Relaxed structures from a DFT study of Al on Sn's site in SnO2 (P42/mnm)

They can include metastable forms and reference structures, such as a clean host or a free molecule. Learned potentials proposed many of the starting structures, and made any amorphous part.

A periodic cell (AlO48Sn23, charge +2, atomic moments summing to 0.9 μB), relaxed in r2SCAN with forces of up to 0.95 eV/Å left:
72
Lattice="9.5187 0 0 0 9.5187 0 0 0 9.6027" pbc="T T T"
Sn 4.776 0 0.019
Al 9.096 0.427 0.026
O 6.282 1.415 0.033
O 1.255 1.499 0.04
O 8.105 3.237 0.033
O 3.312 3.274 0.021
Sn 0.001 4.744 0.019
Sn 4.845 4.676 0.018
O 1.531 6.153 0.019
O 6.246 6.208 0.021
O 3.367 7.989 0.019
O 8.022 8.265 0.04
O 3.807 0.917 1.592
Sn 2.344 2.368 1.602
Sn 7.14 2.38 1.648
O 5.715 3.806 1.641
O 0.931 3.859 1.639
O 3.923 5.597 1.61
O 8.603 5.713 1.592
Sn 2.536 6.984 1.58
Sn 7.152 7.176 1.602
O 5.661 8.589 1.639
O 8.637 0.883 1.657
O 1.396 6.32 3.144
O 3.2 8.124 3.144
Sn 4.738 0.02 3.212
O 1.45 1.382 3.205
O 6.232 1.442 3.234
O 3.3 3.276 3.21
O 8.078 3.288 3.234
Sn 4.784 4.736 3.232
Sn 9.5 4.782 3.212
O 6.244 6.221 3.21
O 8.137 8.07 3.206
Sn 9.411 0.109 3.348
O 3.809 0.908 4.82
Sn 2.381 2.388 4.826
Sn 7.1 2.42 4.84
O 0.929 3.848 4.803
O 5.675 3.845 4.821
O 3.82 5.7 4.789
O 8.612 5.711 4.82
Sn 7.132 7.139 4.826
Sn 2.353 7.166 4.795
O 5.671 8.591 4.804
O 8.537 0.983 4.895
O 0.888 8.632 4.855
Sn 4.746 0.002 6.421
Sn 9.465 0.055 6.444
O 1.44 1.431 6.438
O 6.194 1.462 6.426
O 3.302 3.292 6.433
O 8.058 3.326 6.427
Sn -0.001 4.774 6.42
Sn 4.768 4.753 6.4
O 1.472 6.22 6.412
O 6.229 6.219 6.433
O 3.299 8.048 6.412
O 8.088 8.081 6.438
O 3.79 0.892 8.044
O 8.585 0.935 8.029
Sn 2.349 2.365 8.046
Sn 7.128 2.392 8.008
O 5.706 3.814 8.001
O 0.93 3.852 8.013
O 3.917 5.603 8.038
O 8.628 5.729 8.043
Sn 2.526 6.994 8
Sn 7.156 7.172 8.046
O 1.037 8.478 8.042
O 5.668 8.59 8.013
O 0.849 8.672 9.405

A periodic cell (AlO96Sn47, charge +2, atomic moments summing to 0.9 μB), relaxed in r2SCAN with forces of up to 0.15 eV/Å left:
144
Lattice="-9.5187 -9.5187 0 9.5187 -9.5187 0 0 -9.5187 9.6027" pbc="T T T"
O -1.464 -15.73 0.003
Sn -0.001 -14.295 0.002
Sn 4.739 -14.291 0.003
Sn -4.733 -9.515 0.008
Sn -0.007 -9.514 0.002
O -3.309 -8.05 0.002
O 1.444 -8.055 0
O -6.319 -6.337 0.013
Sn -0.005 -4.745 0
O 1.434 -3.252 0.037
O -1.431 -1.441 0.006
O -8.134 -8.838 0.574
O -8.446 -10.091 1.37
O -1.004 -18.209 1.484
Sn -2.388 -16.689 1.585
O 0.909 -15.296 1.579
O -3.82 -15.207 1.592
O -5.653 -13.367 1.59
O -0.907 -13.374 1.606
O 3.8 -13.392 1.593
Sn -7.038 -11.903 1.569
Sn -2.363 -11.909 1.599
Sn 2.36 -11.906 1.598
Sn 7.121 -11.89 1.576
O -3.819 -10.449 1.605
O 0.914 -10.446 1.604
O 5.668 -10.443 1.594
O -5.639 -8.582 1.623
O -0.93 -8.593 1.606
O 3.816 -8.599 1.597
Sn -2.373 -7.129 1.603
Sn 2.377 -7.129 1.587
O -3.87 -5.704 1.596
O 0.93 -5.66 1.597
O -0.951 -3.832 1.587
Sn 2.39 -16.71 1.689
O -8.118 -12.708 3.127
O -1.41 -20.502 3.158
Sn -0.092 -18.935 3.179
O -3.319 -17.588 3.201
O -1.438 -15.783 3.191
O -6.207 -15.726 3.177
O 3.305 -15.738 3.235
Sn -4.741 -14.278 3.191
Sn 0.002 -14.313 3.202
Sn 4.758 -14.273 3.21
O -3.293 -12.819 3.199
O 1.447 -12.845 3.199
O 6.212 -12.808 3.19
O -1.449 -10.973 3.203
O 3.292 -10.987 3.198
O -6.224 -10.938 3.177
Sn -4.724 -9.519 3.214
Sn -0.006 -9.516 3.217
Sn 4.74 -9.524 3.196
O -3.284 -8.059 3.211
O 1.442 -8.06 3.177
O -1.455 -6.196 3.2
Sn -0.006 -4.73 3.183
O 1.421 -17.571 3.264
O 0.895 -19.923 4.75
Sn 2.369 -7.14 4.745
Sn -2.37 -21.409 4.79
Sn 2.353 -21.381 4.778
O -0.973 -18.103 4.819
O 3.839 -18.116 4.805
Sn 2.387 -16.656 4.843
Sn -2.411 -16.645 4.806
Sn 7.148 -16.647 4.808
O -8.579 -15.175 4.776
O -3.826 -15.171 4.796
O 0.927 -15.204 4.816
O 5.686 -15.191 4.809
O -0.931 -13.367 4.795
O -5.696 -13.321 4.767
O 3.824 -13.344 4.802
O 8.597 -13.345 4.792
Sn -2.364 -11.895 4.802
Sn 2.359 -11.897 4.804
O -3.83 -10.451 4.811
O 0.922 -10.426 4.826
O 5.687 -10.442 4.79
O -0.906 -8.581 4.834
O 3.821 -8.597 4.798
O -6.182 -15.69 6.3
Sn 0.001 -23.802 6.39
O 1.447 -22.341 6.382
O -1.448 -20.495 6.393
O 3.295 -20.496 6.394
Sn -4.766 -19.049 6.395
Sn -0.004 -19.035 6.396
Sn 4.758 -19.039 6.406
O -3.343 -17.566 6.408
O 1.443 -17.578 6.417
O 6.23 -17.591 6.408
O -1.479 -15.721 6.406
O 3.31 -15.726 6.421
O 8.084 -15.744 6.409
Sn -0.011 -14.276 6.404
Sn 4.751 -14.253 6.408
Sn -4.749 -14.222 6.379
O -3.297 -12.804 6.412
O 1.429 -12.802 6.413
O 6.217 -12.81 6.396
O -1.457 -10.958 6.41
O 3.274 -10.954 6.41
O 1.476 -8.039 6.405
Sn 0.008 -9.506 6.462
Sn -7.026 -16.569 7.872
O 0.929 -24.79 8.014
O -0.905 -22.886 7.996
O 3.781 -22.922 8.005
Sn -2.37 -21.417 7.994
Sn 2.361 -21.416 7.994
O 0.915 -19.963 7.999
O 5.68 -19.962 8.008
O -3.825 -19.941 7.996
O -5.733 -18.124 8.019
O -0.937 -18.113 7.999
O 3.815 -18.121 7.997
Sn -2.388 -16.652 8.002
Sn 2.372 -16.651 8.008
Sn 7.152 -16.671 8.008
O -3.901 -15.229 8
O 0.925 -15.185 8.009
O 5.699 -15.194 7.985
O -0.93 -13.348 8.005
O 3.81 -13.333 8.008
Sn -2.369 -11.883 8.014
Sn 2.323 -11.847 8.013
O 8.636 -18.102 8.11
O 0.832 -10.415 8.107
Al 9.256 -19.103 9.513
O 1.451 -22.365 9.597
O -3.289 -22.343 9.594
O 6.191 -22.344 9.589
O -6.158 -20.505 9.585
O -1.448 -20.501 9.598
O 3.293 -20.51 9.598
Sn 4.735 -19.04 9.598
O 6.169 -17.567 9.586
O -1.466 -15.721 9.6
O 3.308 -15.728 9.597
Sn 4.777 -14.283 9.583

A periodic cell (AlO96Sn47, charge +2, atomic moments summing to 0.9 μB), relaxed in r2SCAN with forces of up to 0.60 eV/Å left:
144
Lattice="-9.5187 -9.5187 0 9.5187 -9.5187 0 0 -9.5187 9.6027" pbc="T T T"
O 1.256 -17.554 0.012
O -1.409 -15.811 0.004
Sn 0 -14.284 0
O -3.287 -12.853 0.003
O -6.147 -11.061 0.001
O -1.466 -10.973 0.005
O 8.036 -10.775 0.012
Sn -0.013 -9.506 0.016
Sn 4.765 -9.518 0
O -3.318 -8.057 0.004
O 1.454 -8.053 0.005
O 6.292 -8.109 0.004
O -1.462 -6.201 0.004
O 3.335 -6.232 0.003
O 1.543 -3.372 0.001
O -0.874 -18.164 1.622
Sn -2.37 -16.668 1.631
Sn 2.338 -16.67 1.572
O -3.793 -15.244 1.631
O 0.908 -15.204 1.614
O -5.583 -13.455 1.598
O -0.939 -13.376 1.602
O 3.829 -13.348 1.589
Sn -6.966 -12.071 1.566
Sn -2.374 -11.904 1.606
Sn 2.375 -11.894 1.592
Sn 7.152 -11.855 1.571
O -3.853 -10.462 1.604
O 0.923 -10.442 1.598
O 5.686 -10.427 1.614
O -5.735 -8.622 1.57
O -0.931 -8.588 1.609
O 3.857 -8.579 1.602
Sn -2.386 -7.133 1.594
Sn 2.386 -7.144 1.606
O -3.842 -5.676 1.59
O 0.943 -5.666 1.604
O -0.896 -3.784 1.569
O -8.11 -12.731 3.124
O -6.305 -10.928 3.124
O -1.385 -20.478 3.178
O 1.441 -17.653 3.177
O -3.269 -17.604 3.231
O -1.433 -15.768 3.231
O 3.282 -15.755 3.179
O -6.197 -15.74 3.208
Sn -4.724 -14.314 3.234
Sn -0.003 -14.27 3.21
Sn 4.749 -14.267 3.177
O -3.297 -12.84 3.208
O 1.451 -12.817 3.2
O 6.237 -12.8 3.179
O -1.453 -10.979 3.209
O 3.298 -10.969 3.2
Sn -4.771 -9.506 3.181
Sn 0.009 -9.528 3.188
Sn 4.751 -9.516 3.21
O -3.324 -8.056 3.18
O 1.46 -8.066 3.209
O -1.462 -6.195 3.18
Sn -0.013 -4.747 3.181
Sn -0.128 -18.909 3.346
O -0.911 -22.854 4.783
Sn 2.352 -21.389 4.786
O -3.819 -19.954 4.804
O 0.891 -19.928 4.801
O -5.689 -18.116 4.814
O 3.816 -18.127 4.783
Sn -7.139 -16.652 4.807
Sn 2.382 -16.657 4.797
Sn -2.416 -16.621 4.846
O -8.579 -15.174 4.78
O -3.85 -15.187 4.845
O 0.916 -15.218 4.803
O 5.689 -15.207 4.755
O 3.842 -13.36 4.791
O -5.705 -13.333 4.781
O -0.921 -13.348 4.814
Sn -2.385 -11.898 4.807
Sn 2.381 -11.899 4.791
Sn 7.139 -11.901 4.797
O -3.863 -10.457 4.78
O 0.919 -10.437 4.826
O -0.942 -8.576 4.753
Sn -2.388 -7.13 4.769
O -0.972 -18.065 4.922
Sn -0.063 -9.455 6.343
Sn 0.001 -23.788 6.391
O 1.44 -22.317 6.388
O -1.452 -20.496 6.402
O 3.28 -20.478 6.387
Sn -4.765 -19.037 6.41
Sn 4.751 -19.038 6.391
O -3.337 -17.563 6.431
O 1.459 -17.586 6.402
O 6.226 -17.596 6.371
O -6.236 -15.738 6.42
O -1.474 -15.701 6.431
O 3.322 -15.746 6.394
O 8.077 -15.745 6.371
Sn 0 -14.273 6.41
Sn 4.8 -14.319 6.357
Sn -4.792 -14.245 6.422
O -3.299 -12.801 6.42
O 1.487 -12.841 6.406
O 6.227 -12.841 6.394
O -1.428 -10.956 6.412
O 3.322 -11.005 6.406
O 1.438 -8.091 6.412
Sn 0.004 -19.041 6.468
O 0.913 -24.719 7.99
O -0.936 -22.892 8.001
O 3.818 -22.856 8.013
Sn -2.375 -21.426 8.003
Sn 2.37 -21.407 8.004
O -3.844 -19.977 8.001
O 0.923 -19.96 8.035
O 5.682 -19.95 7.99
O -5.746 -18.161 8.023
O -0.938 -18.099 8.027
O 3.855 -18.101 8.001
O 8.602 -18.119 7.981
Sn -7.18 -16.676 8.025
Sn 2.389 -16.662 8.003
Sn 7.145 -16.664 7.967
Sn -2.395 -16.642 8.017
O -3.851 -15.187 8.005
O 0.94 -15.194 8.001
O 5.724 -15.243 7.971
O 3.938 -13.457 8.003
O -0.877 -13.291 8.023
Sn 2.545 -12.064 7.982
Sn -2.361 -11.856 8.025
O 1.05 -10.57 7.991
O 0.856 -10.374 9.336
Sn 4.754 -23.791 9.599
O 1.448 -22.343 9.602
O 3.306 -20.485 9.601
Sn -4.748 -19.041 9.6
Al 9.106 -18.622 9.588
O -6.236 -15.749 9.598
Sn 4.857 -14.375 9.6
Sn 0.004 -14.289 9.6
O -3.288 -12.801 9.598

A periodic cell (AlO48Sn23, charge +3), relaxed in r2SCAN with forces of up to 0.60 eV/Å left:
72
Lattice="9.5187 0 0 0 9.5187 0 0 0 9.6027" pbc="T T T"
Sn 4.778 0.007 0.022
Al 9.065 0.459 0.018
O 6.282 1.417 0.033
O 1.259 1.459 0.04
O 8.104 3.238 0.033
O 3.312 3.257 0.021
Sn 4.842 4.678 0.021
Sn 9.513 4.742 0.022
O 1.508 6.177 0.027
O 6.264 6.208 0.021
O 3.342 8.013 0.027
O 8.061 8.262 0.04
O 3.806 0.906 1.598
O 8.631 0.889 1.648
Sn 2.368 2.371 1.615
O 0.933 3.837 1.628
O 5.711 3.809 1.639
O 3.925 5.595 1.605
O 8.614 5.715 1.598
Sn 2.539 6.981 1.591
Sn 7.149 7.152 1.615
O 5.684 8.587 1.628
Sn 7.135 2.385 1.653
O 1.409 6.303 3.149
O 3.218 8.111 3.149
Sn 4.75 0.013 3.218
O 1.449 1.385 3.196
O 6.221 1.446 3.231
O 3.301 3.28 3.217
O 8.074 3.299 3.231
Sn 4.781 4.738 3.235
Sn 9.507 4.77 3.217
O 6.24 6.218 3.217
O 8.134 8.072 3.196
Sn 9.411 0.109 3.336
O 3.807 0.899 4.821
Sn 2.382 2.378 4.826
Sn 7.096 2.425 4.835
O 0.935 3.84 4.808
O 5.672 3.848 4.822
O 3.817 5.703 4.796
O 8.621 5.713 4.821
Sn 7.142 7.138 4.826
Sn 2.353 7.167 4.804
O 0.887 8.633 4.85
O 5.679 8.585 4.808
O 8.529 0.992 4.876
Sn 4.754 0 6.42
Sn 9.445 0.075 6.421
O 1.439 1.429 6.445
O 6.19 1.464 6.426
O 3.304 3.294 6.427
O 8.056 3.33 6.426
Sn 0.002 4.766 6.42
Sn 4.768 4.753 6.401
O 1.469 6.223 6.427
O 6.227 6.216 6.427
O 3.296 8.052 6.427
O 8.091 8.082 6.445
O 3.786 0.886 8.046
O 8.577 0.943 8.024
Sn 2.369 2.374 8.029
Sn 7.121 2.399 8.004
O 0.931 3.838 8.027
O 5.702 3.818 8.006
O 3.92 5.601 8.046
O 8.635 5.734 8.046
Sn 2.53 6.989 8.01
Sn 7.146 7.151 8.029
O 1.029 8.488 8.04
O 5.681 8.588 8.027
O 0.806 8.71 9.353

A periodic cell (AlO96Sn47, charge +3), relaxed in r2SCAN with forces of up to 0.41 eV/Å left:
144
Lattice="-9.5187 -9.5187 0 9.5187 -9.5187 0 0 -9.5187 9.6027" pbc="T T T"
O 1.257 -17.59 0.012
O -1.401 -15.823 0.003
O -3.284 -12.855 0
O -6.18 -11.035 0.005
O -1.465 -10.976 0.001
O 8.074 -10.776 0.011
Sn -0.013 -9.507 0.008
O -3.322 -8.053 -0.001
O 1.456 -8.053 0.002
O 6.302 -8.117 0.003
O -1.465 -6.198 -0.001
O 3.337 -6.235 0
O 1.516 -3.339 0.005
O -0.879 -18.159 1.628
Sn -2.375 -16.663 1.633
Sn 2.356 -16.671 1.586
O -3.795 -15.242 1.629
O 0.915 -15.219 1.602
O -5.585 -13.453 1.592
O -0.937 -13.383 1.601
O 3.829 -13.35 1.586
Sn -6.967 -12.07 1.574
Sn -2.374 -11.908 1.602
Sn 2.375 -11.894 1.589
Sn 7.153 -11.873 1.586
O -3.856 -10.465 1.6
O 0.924 -10.442 1.589
O 5.703 -10.431 1.603
O -5.736 -8.626 1.569
O -0.933 -8.588 1.599
O 3.862 -8.585 1.601
Sn -2.387 -7.132 1.591
Sn 2.39 -7.146 1.603
O -3.846 -5.673 1.587
O 0.947 -5.663 1.6
O -0.894 -3.784 1.569
O -8.11 -12.733 3.126
O -6.303 -10.928 3.127
O -1.384 -20.48 3.177
O 1.442 -17.651 3.176
O -3.269 -17.607 3.23
O -1.43 -15.769 3.23
O 3.285 -15.754 3.185
O -6.196 -15.742 3.204
Sn -4.726 -14.312 3.232
Sn -0.001 -14.276 3.208
Sn 4.747 -14.264 3.18
O -3.297 -12.841 3.204
O 1.451 -12.82 3.196
O 6.235 -12.803 3.184
O -1.452 -10.979 3.2
O 3.301 -10.972 3.196
Sn -4.77 -9.511 3.183
Sn 0.009 -9.527 3.176
Sn 4.756 -9.519 3.208
O -3.329 -8.053 3.174
O 1.459 -8.066 3.2
O -1.465 -6.191 3.174
Sn -0.008 -4.75 3.183
Sn -0.128 -18.91 3.344
O -0.95 -8.57 4.733
O -0.91 -22.857 4.782
Sn -2.375 -21.42 4.803
Sn 2.352 -21.39 4.785
O -3.82 -19.959 4.802
O 0.892 -19.928 4.799
O 3.819 -18.128 4.782
Sn 2.383 -16.663 4.803
Sn -2.417 -16.622 4.843
O -8.578 -15.179 4.779
O -3.849 -15.187 4.841
O 0.921 -15.218 4.803
O 5.685 -15.204 4.754
O 3.837 -13.355 4.791
O -5.706 -13.333 4.779
O -0.916 -13.348 4.811
Sn -2.382 -11.9 4.798
Sn 2.376 -11.895 4.791
O -3.857 -10.458 4.78
O 0.913 -10.431 4.819
O 3.829 -8.603 4.811
Sn -2.395 -7.124 4.764
Sn 2.381 -7.137 4.797
O -0.973 -18.065 4.92
Sn -0.08 -9.438 6.324
Sn 0.002 -23.793 6.388
O 1.442 -22.323 6.388
O -1.451 -20.496 6.405
O 3.287 -20.482 6.387
Sn -4.765 -19.042 6.406
Sn 4.755 -19.04 6.389
O -3.343 -17.562 6.431
O 1.458 -17.586 6.405
O 6.226 -17.596 6.366
O -6.232 -15.738 6.41
O -1.476 -15.696 6.43
O 3.321 -15.744 6.393
O 8.078 -15.746 6.367
Sn 0.004 -14.273 6.407
Sn 4.797 -14.316 6.356
Sn -4.791 -14.246 6.414
O -3.299 -12.805 6.411
O 1.48 -12.831 6.411
O 6.224 -12.84 6.393
O -1.425 -10.957 6.409
O 3.311 -10.999 6.412
O 1.439 -8.093 6.409
Sn 0.004 -19.042 6.464
O 0.915 -24.734 7.996
O -0.935 -22.899 7.998
O 3.82 -22.86 8.011
Sn -2.375 -21.429 8
Sn 2.371 -21.408 8
O -3.852 -19.982 8.003
O 0.925 -19.96 8.03
O 5.698 -19.95 7.996
O -5.758 -18.17 8.023
O -0.939 -18.099 8.022
O 3.859 -18.104 7.999
O 8.594 -18.111 7.968
Sn -7.165 -16.67 8.007
Sn 2.391 -16.663 8
Sn 7.138 -16.657 7.961
Sn -2.394 -16.643 8.012
O -3.852 -15.184 8.005
O 0.944 -15.186 8.003
O 5.721 -15.239 7.97
O 3.937 -13.457 8.008
O -0.869 -13.281 8.023
Sn 2.549 -12.069 7.986
Sn -2.367 -11.871 8.008
O 1.038 -10.555 7.982
O 0.813 -10.333 9.29
Sn -0.004 -23.802 9.6
Sn 4.753 -23.789 9.597
O 1.45 -22.347 9.599
O 3.311 -20.49 9.598
Sn -4.747 -19.041 9.6
Sn 4.764 -19.035 9.6
Al 9.068 -18.583 9.585
O -6.236 -15.765 9.597
Sn 4.857 -14.377 9.601
Sn 0.003 -14.291 9.6
O -3.275 -12.798 9.597

A periodic cell (AlO48Sn23, charge +3), relaxed in HSE06 with forces of up to 0.24 eV/Å left:
72
Lattice="9.5187 0 0 0 9.5187 0 0 0 9.6027" pbc="T T T"
Al 8.985 0.551 0.022
O 1.267 1.37 0.037
O 6.314 1.401 0.031
O 3.295 3.242 0.024
O 8.12 3.204 0.031
Sn 0.005 4.736 0.025
Sn 4.847 4.673 0.024
O 1.501 6.205 0.032
O 6.28 6.227 0.024
O 3.31 8.022 0.032
O 8.158 8.258 0.036
Sn 4.783 9.515 0.024
O 3.823 0.899 1.6
Sn 2.369 2.351 1.619
O 0.931 3.822 1.625
O 5.701 3.821 1.639
O 3.929 5.593 1.6
O 8.622 5.698 1.599
Sn 2.549 6.97 1.603
Sn 7.169 7.15 1.621
O 5.7 8.589 1.624
O 8.608 0.914 1.678
Sn 7.116 2.403 1.661
Sn 4.758 0.004 3.217
O 1.454 1.374 3.2
O 6.213 1.462 3.235
O 3.298 3.273 3.214
O 8.058 3.308 3.235
Sn 4.771 4.748 3.242
Sn 9.516 4.762 3.217
O 6.247 6.221 3.215
O 1.42 6.298 3.158
O 3.223 8.1 3.158
O 8.146 8.067 3.2
Sn 9.406 0.115 3.331
O 3.812 0.884 4.822
Sn 2.396 2.374 4.825
Sn 7.081 2.439 4.834
O 0.933 3.832 4.812
O 5.66 3.859 4.822
O 3.816 5.704 4.805
O 8.636 5.708 4.822
Sn 7.146 7.124 4.825
Sn 2.346 7.174 4.811
O 0.875 8.645 4.844
O 5.688 8.586 4.813
O 8.521 0.999 4.858
Sn 9.424 0.096 6.396
O 1.445 1.417 6.443
O 6.189 1.473 6.42
O 3.303 3.284 6.43
O 8.047 3.332 6.42
Sn 0.007 4.76 6.424
Sn 4.762 4.757 6.398
O 1.47 6.233 6.44
O 6.236 6.216 6.429
O 3.285 8.051 6.441
O 8.103 8.076 6.442
Sn 4.76 9.513 6.424
O 3.804 0.881 8.047
O 8.561 0.961 7.988
Sn 2.372 2.361 8.028
Sn 7.105 2.414 7.994
O 0.931 3.827 8.03
O 5.695 3.827 8.01
O 8.639 5.717 8.047
Sn 2.547 6.971 8.018
Sn 7.158 7.146 8.025
O 5.694 8.589 8.031
O 3.928 5.594 8.053
O 1 8.506 8.065
O 0.725 8.773 9.262

A periodic cell (AlO48Sn23, charge +3), relaxed in HSE06 with forces of up to 0.26 eV/Å left:
72
Lattice="9.5187 0 0 0 9.5187 0 0 0 9.6027" pbc="T T T"
O 6.233 1.448 0.02
O 1.465 1.568 0.019
O 8.324 2.951 0.033
O 3.372 3.296 0.02
Sn 0.047 4.714 0.024
Sn 4.843 4.692 0.017
O 6.236 6.198 0.02
O 3.258 8.047 0.047
O 7.917 8.174 0.008
Sn 4.764 9.501 0.02
O 1.491 6.196 0.052
O 3.854 0.91 1.611
O 8.659 0.888 1.617
Sn 2.451 2.404 1.629
O 0.977 3.849 1.643
O 5.755 3.832 1.631
O 3.938 5.599 1.623
O 8.584 5.633 1.578
Sn 2.539 6.965 1.616
Sn 7.122 7.079 1.647
O 5.681 8.557 1.617
Sn 7.096 2.333 1.666
O 1.467 1.386 3.176
O 6.23 1.413 3.244
O 3.33 3.273 3.243
O 8.072 3.264 3.218
Sn 4.791 4.734 3.249
Sn 9.514 4.741 3.218
O 6.247 6.203 3.246
O 1.395 6.301 3.16
O 3.207 8.095 3.166
O 8.142 8.057 3.174
Sn 4.749 9.496 3.22
Sn 9.409 0.12 3.31
O 3.812 0.872 4.816
Sn 2.378 2.344 4.823
Sn 7.101 2.42 4.83
O 0.936 3.822 4.813
O 5.673 3.844 4.827
O 3.809 5.707 4.799
O 8.627 5.688 4.816
Sn 7.177 7.147 4.82
Sn 2.327 7.163 4.819
O 0.867 8.643 4.834
O 5.674 8.559 4.814
O 8.539 0.973 4.868
Sn 9.455 0.07 6.426
O 6.182 1.44 6.396
O 3.33 3.29 6.397
O 8.037 3.318 6.422
Sn 0 4.742 6.422
Sn 4.753 4.769 6.391
O 1.428 6.247 6.448
O 6.227 6.2 6.386
Sn 4.743 9.488 6.418
O 1.47 1.421 6.459
O 3.229 8.072 6.457
O 8.096 8.057 6.454
O 3.842 0.899 8.034
O 8.59 0.997 7.979
Sn 2.456 2.41 8.008
Sn 7.065 2.362 7.967
O 0.972 3.852 8.011
O 5.734 3.855 8.004
O 3.903 5.63 8.037
Sn 2.477 7.009 8.036
Sn 7.106 7.072 7.984
O 5.666 8.552 8.028
O 8.598 5.649 8.069
O 0.857 8.516 8.182
O 0.417 8.777 9.37
Al 9.285 1.172 9.588

A periodic cell (AlO48Sn23, charge +2, net moment 1 μB), relaxed in HSE06 with forces of up to 0.36 eV/Å left:
72
Lattice="9.5187 0 0 0 9.5187 0 0 0 9.6027" pbc="T T T"
Sn 4.771 0.003 0.022
Al 9.086 0.437 0.021
O 6.276 1.431 0.032
O 1.279 1.504 0.039
O 8.09 3.244 0.032
O 3.315 3.273 0.022
Sn 4.858 4.662 0.02
Sn 9.517 4.749 0.022
O 1.532 6.165 0.026
O 6.247 6.206 0.022
O 3.354 7.989 0.026
O 8.016 8.241 0.039
O 3.804 0.909 1.6
Sn 2.34 2.368 1.597
O 5.715 3.805 1.647
O 0.922 3.861 1.639
O 3.935 5.585 1.607
O 8.611 5.716 1.6
Sn 2.557 6.963 1.587
Sn 7.152 7.181 1.597
O 5.659 8.598 1.639
O 8.636 0.885 1.655
Sn 7.136 2.384 1.653
Sn 4.741 0.017 3.215
O 1.438 1.387 3.203
O 6.228 1.452 3.234
O 3.292 3.272 3.214
O 8.068 3.292 3.235
Sn 4.785 4.736 3.235
Sn 9.503 4.779 3.215
O 6.248 6.229 3.213
O 1.424 6.302 3.152
O 3.218 8.096 3.152
O 8.133 8.082 3.203
Sn 9.399 0.121 3.353
O 3.807 0.901 4.82
Sn 2.38 2.389 4.828
Sn 7.095 2.425 4.837
O 0.921 3.846 4.809
O 5.67 3.85 4.823
O 3.828 5.692 4.795
O 8.619 5.713 4.82
Sn 7.131 7.14 4.828
Sn 2.354 7.166 4.804
O 0.881 8.639 4.846
O 5.674 8.599 4.809
O 8.529 0.991 4.887
Sn 4.747 0.003 6.423
Sn 9.451 0.069 6.418
O 1.436 1.429 6.442
O 6.197 1.469 6.424
O 3.296 3.286 6.433
O 8.051 3.323 6.424
Sn 4.766 4.754 6.401
Sn 9.517 4.772 6.423
O 1.481 6.219 6.42
O 6.234 6.224 6.433
O 3.3 8.039 6.42
O 8.091 8.085 6.442
O 3.796 0.892 8.042
O 8.585 0.935 8.021
Sn 7.124 2.396 8.004
O 5.706 3.814 7.998
O 0.923 3.857 8.017
O 3.929 5.591 8.042
O 8.628 5.725 8.042
Sn 2.547 6.973 8.006
O 1.043 8.474 8.046
O 5.663 8.597 8.017
Sn 2.344 2.366 8.053
Sn 7.155 7.176 8.053
O 0.847 8.673 9.311

A periodic cell (AlO48Sn23, charge +1), relaxed in HSE06 with forces of up to 0.34 eV/Å left:
72
Lattice="9.5187 0 0 0 9.5187 0 0 0 9.6027" pbc="T T T"
O 3.193 3.168 0.005
O 1.449 6.24 0.027
O 1.381 0.655 0.594
O 1.068 8.949 1.385
O 8.511 0.834 1.512
O 3.871 0.927 1.62
Sn 7.146 2.353 1.587
O 0.921 3.765 1.574
O 5.666 3.817 1.581
O 3.849 5.629 1.575
O 8.603 5.669 1.588
Sn 2.479 7.117 1.564
Sn 7.149 7.145 1.575
O 5.688 8.593 1.595
Sn 2.385 2.32 1.669
O 1.422 6.293 3.123
Sn 9.414 0.113 3.2
O 1.415 1.476 3.244
O 6.227 1.462 3.214
O 3.311 3.295 3.201
O 8.08 3.277 3.189
Sn 0.001 4.754 3.18
Sn 4.785 4.759 3.195
O 6.235 6.234 3.182
O 3.296 8.077 3.166
O 8.117 8.057 3.165
Sn 4.788 9.516 3.204
O 3.834 0.915 4.798
Sn 2.383 2.381 4.783
Sn 7.124 2.405 4.81
O 0.944 3.864 4.787
O 5.698 3.881 4.801
O 3.829 5.72 4.765
O 8.6 5.678 4.781
Sn 2.344 7.178 4.776
Sn 7.168 7.151 4.786
O 5.694 8.591 4.795
O 0.9 8.653 4.77
O 8.578 0.952 4.851
O 3.349 3.354 6.313
O 1.48 1.494 6.419
O 6.203 1.468 6.408
O 8.064 3.31 6.41
Sn 4.772 4.843 6.386
Sn 9.517 4.763 6.388
O 1.439 6.235 6.385
O 6.236 6.247 6.402
O 3.275 8.076 6.397
O 8.067 8.074 6.393
Sn 4.761 9.509 6.395
Sn 0.013 0.009 6.455
Sn 2.499 2.482 7.87
O 3.782 0.916 8.005
Sn 7.154 2.368 8.004
O 0.941 3.789 8.011
O 5.64 3.822 7.984
O 3.78 5.653 8.011
O 8.626 5.677 7.996
Sn 2.309 7.194 7.999
Sn 7.17 7.159 8.002
O 5.688 8.617 7.997
O 8.626 0.929 8.092
O 0.83 8.613 8.075
Al 9.251 9.455 9.513
Sn 4.769 0.006 9.601
O 6.179 1.484 9.585
O 8.047 3.318 9.598
Sn 0.003 4.753 9.6
Sn 4.784 4.752 9.579
O 6.227 6.218 9.58
O 3.351 8.034 9.58
O 8.086 8.066 9.6
